First-principles data

DFT (PBEsol) gives a neutral H interstitial in Ti2V8GeSi5 in P1 (32-atom cell, from the pure elements) (remark: doubtful: it relaxed to a cell whose proportions differ from the given one's by over 8%) a formation energy of -0.4 eV.

r2SCAN+D3(BJ) gives a neutral H interstitial in CsHSe in R3m (36-atom cell) a net spin moment of the cell of 1 μB.

r2SCAN+rVV10 gives the point defect Sn_{P} (3-fold site) in BaP3 in C2/m, no. 12 (1 in 24) a substitution energy of 1.2 eV.

DFT (PBEsol) predicts that RuOsTe4 in P2/m, no. 10 has a hole mass (harmonic mean over directions) of 0.392 m_e, a shear modulus (Hill average) of 77.54 GPa, a Young's modulus (Hill average) of 193.7 GPa, a Poisson's ratio (Hill average) of 0.249 and a longitudinal speed of sound in a polycrystal of 4.865 km/s.

r2SCAN meta-GGA gives the point defect C_{Si} in HP-clinoenstatite MgSiO3 (1 in 8) a calculated widest gap near the Fermi level of 5.641 eV and a calculated gap between filled and empty levels of 5.641 eV. In experiments on undoped MgSiO3 (enstatite, Pbca), the band gap is 8.8 eV (300 K, normal-incidence specular reflectance).

RS-DDH predicts that P substituting for S (site 2 of 2) in CsScS2 in R3m (1 in 14) (remark: doubtful) has a calculated widest gap near the Fermi level of 1.342 eV.

PBEsol+DMFT predicts that Sc3PdGa2 in P4/mmm, no. 123 has a largest lasting moment of a d shell in the paramagnet of 0.010 μB, a largest instantaneous moment of a d shell of 0.769 μB and a mass enhancement of the quasiparticles of 1.004.

r2SCAN meta-GGA predicts that a (110)-oriented surface of TiNb4Mo5 in P4/mmm, no. 123 (9.0 Å film) has a work function of 4.5 eV.

DFT (PBEsol) gives a (110)-oriented surface of ScZr3Cu4 in P4/mmm, no. 123 (4.5 Å film) a surface energy of 1.7 J/m2.

r2SCAN meta-GGA gives B4PAs2Sb in Cm, no. 8 a volume of 14 Å³/atom.

r2SCAN meta-GGA gives the point defect O_{i}[0] in Sr2ScRuO6 in C2/m, no. 12 (30-atom cell, from the pure elements) (remark: not the ground state) a formation energy of 1.5 eV.

DFT (PBEsol) gives Pu2ZnPd3 in R-3m, no. 166 a magnetic moment of 1.9 μB/atom.

HISS predicts that MgCd2STe2 in Imm2 has a calculated band gap of 2.2 eV.

DFT (PBEsol) predicts that a (100)-oriented surface of V4N3 in I4/mmm, no. 139 (10.1 Å film) has a density of states within about 0.2 eV of the Fermi level of 0.731 states/eV per atom.

SevenNet-l3i5 (machine-learned potential) predicts that the point defect V_{Ge}[0] in Y2NiGe3 in P6/mmm, no. 191 (24-atom cell, from the pure elements) has a formation energy of 1.1 eV.

r2SCAN meta-GGA predicts that Pt4NiAg in P4/mmm, no. 123 has a formation energy of -0.1 eV/atom.

DFT (PBEsol) predicts that Cs2NaLiTe2 in P-4m2, no. 115 has a calculated widest gap near the Fermi level of 2.194 eV and a calculated gap between filled and empty levels of 2.194 eV.

r2SCAN+rVV10 predicts that the point defect Zn_{Ni}[0] (site 1 of 2) in Ni6ZnSn in P-6m2, no. 187 (24-atom cell, from the pure elements) (remark: doubtful: it includes the strain energy of another functional's geometry) has a formation energy of -0.3 eV.

DFT (PBEsol) gives the point defect S_{Se} in RbCo2Se2 in I4/mmm, no. 139 (1 in 10) a lattice constant a of 3.806 Å, a lattice constant c of 13.54 Å, a mean distance from the doped site to its 4 nearest neighbours of 2.159 Å and a change in volume per atom of -1.020 %.

DFT (PBEsol) predicts that BaCuO4 in P-1, no. 2 has a lowest optical phonon at the zone centre (negative if imaginary) of 79.31 cm⁻¹.

DFT (PBEsol) gives a (100)-oriented surface of V5GaAl2 in I4/mmm, no. 139 (5.5 Å film) a work function of 4.5 eV.

HSE06 hybrid DFT gives a (110)-oriented surface of YFeF6 in Fm-3m, no. 225 (8.7 Å film) a calculated band gap of 1.2 eV.

AM05 gives a (111)-oriented surface of Cs2WBr6 in Fm-3m, no. 225 (12.2 Å film) a calculated band gap of 0.0 eV.

PET-OMAD-S (machine-learned potential) gives Ba2SrIn2As4 in C2/m, no. 12 a bulk modulus of 38 GPa.

SevenNet-l3i5 (machine-learned potential) gives half-Heusler MnAuSb a volume of 22 Å³/atom. Experimentally, it has a volume of 21.58 Å³/atom (diffraction).

r2SCAN meta-GGA predicts that a (10-11)-oriented surface of MgBe2N2 in P-3m1, no. 164 (11.4 Å film) has an ionization potential of 4.1 eV.

r2SCAN meta-GGA gives In substituting for Al in LaAg3Al in I4mm (1 in 5) a substitution energy of 0.1 eV.

DFT (PBEsol) predicts that a (10-10)-oriented film of Hf6CuTe2 (about 13 Å thick (on the ordered crystal's own axes), with Sn for the outermost Hf) has a density of states within about 0.2 eV of the Fermi level of 0.605 states/eV per atom.

HSE06 hybrid DFT gives TaAsO5 in P4/n, no. 85 a lattice constant a of 6.663 Å, a lattice constant c of 3.976 Å, a density of 6.318 g/cm³, a mean distance to the nearest neighbour of 1.712 Å and a shortest distance between two atoms of 1.669 Å.

r2SCAN meta-GGA predicts that a neutral Sn-on-Hf antisite in SnHf2MoS8 in C2/m (24-atom cell) has a mean outward shift of the defect site's first shell of neighbours of 0.028 Å and a largest shift of a host atom of 0.225 Å.

r2SCAN meta-GGA predicts that the point defect Ag_{Mo} in D019 MoIr3 (1 in 6) has a density of states within about 0.4 eV of the Fermi level of 0.585 states/eV per atom.

EAM (force field) gives a (11-20)-oriented surface of CoNi4Cu3 in P3m1, no. 156 (3.7 Å film) a surface energy of 2.0 J/m2.